Calculated properties

Mg2HgTe3 [Cmc2_1, No. 36] by r²SCAN+rVV10 -> volume 33.8 Å³ per atom
CsNaSiAs2 [Cmme, No. 67] by r²SCAN+rVV10 -> calculated band gap 1.08 eV
Cs2TiO3 [Cmcm] by r²SCAN+rVV10 -> shear modulus 13 GPa, Young's modulus 36 GPa
Ag23Hg(AsO4)7(SO4) [P1, No. 1] by HSE -> calculated band gap 1.64 eV
half-Heusler LiMgSb [F-43m], (110) surface by r²SCAN+rVV10 -> ionization potential 4.62 eV
BaIrGa4 [Pmma, No. 51], (001) surface by r²SCAN -> surface energy 0.67 J/m²
Tb6Ni14B4C [Amm2, No. 38], spin-paired calculation by r²SCAN (remark: 4f levels left out) -> calculated band gap 0.00 eV
FeAsO3 [C2/m, No. 12] by r²SCAN+U -> calculated band gap 2.79 eV
half-Heusler MgNiSb, (100) surface, spin-paired calculation by r²SCAN+rVV10 -> surface energy 1.42 J/m²
monoclinic AgSCN by r²SCAN -> volume 17.9 Å³ per atom [experiment: volume = 18.00 Å³/atom (293 K, diffraction)]
GaTiTeSe2Cl [P-3m1, No. 164] by r²SCAN+D4 -> shear modulus 14 GPa, Young's modulus 35 GPa
Mg2Ni3Pt [P6_3/mmc, No. 194], (0001) surface by r²SCAN -> surface energy 1.77 J/m²
tetragonal NbO(PO4), (001) surface by band alignment in G0W0 (on r²SCAN's bands) -> ionisation energy by G0W0 10.64 eV, electron affinity by G0W0 at the most stable face 5.04 eV
LiCuZnSiS4 [Pc, No. 7] by r²SCAN -> density 3.27 g/cm³, energy above competing phases 8 meV/atom, cohesive energy 3.85 eV/atom
L12 Pt3Sn [Pm-3m, No. 221] by LDA -> bulk modulus 246 GPa
ScTa12As8S8 [R3m, No. 160] by r²SCAN -> net moment 0.00 μB per atom
NiAg6Au17 [Immm, No. 71], (101) surface by the study of adsorption in BEEF-vdW (on RPBE's structures) -> spread of the adsorption energy of COOH over BEEF-vdW's ensemble 0.21 eV, spread of the adsorption energy of COOH less that of HCOO over BEEF-vdW's ensemble 0.11 eV, spread of the adsorption energy of HCOO over BEEF-vdW's ensemble 0.23 eV
Mg15Te4Se11 [P-3m1, No. 164] by r²SCAN -> electronic permittivity by r2SCAN 6.29
InAl6Sb7 [P6_3, No. 173] by r²SCAN+rVV10 -> shear modulus 30 GPa, Young's modulus 76 GPa
GdTaO4 [P2/c, No. 13] by HSE (remark: the magnetic order is undecided) -> largest atomic moment 6.88 μB, magnetisation 0.00 T, lead of parallel spins over the best other order -1 meV per magnetic atom [experiment: GdTaO4 (C2/c): saturation moment per atom = 1.147 μB (powder, saturating magnetisation at 2 K and 9 T)]
NaLiRh5CuAu4In20 [Cm, No. 8] by r²SCAN -> energy of formation -0.34 eV per atom
NbCu4Si2 [P4_2/mnm, No. 136], elements: metals by r²SCAN -> energy of the cheapest swap of two unlike atoms 1.76 eV
Cu2ZnSiTe2Se2 [C2, No. 5], (30-1) surface by r²SCAN -> surface energy 0.41 J/m²
TiO(NO3)2 [I2_12_12_1, No. 24] by r²SCAN+U+rVV10 -> calculated least direct gap 2.87 eV